Formula; Symmetry; System; Theory; Result; experimental value
NiGe₂; Fm3̄m; -; DFT-LDA; "N(E) within ~0.2 eV of E_F 0.357 states/eV per atom; average Fermi velocity 8.102 10⁵ m/s; Hill shear modulus 36.28 GPa; Hill-averaged Young's modulus 99.82 GPa; c11 178.9 GPa; c12 111.2 GPa"; -
Sb₂O₃; P6₃mc; external pressure of 12 GPa; GGA-PBEsol; theoretical minimum vertical band gap 0.650 eV; Sb2O3 (Pccn) at ambient pressure: band gap = 3.32 eV (powder, UV-Vis diffuse reflectance)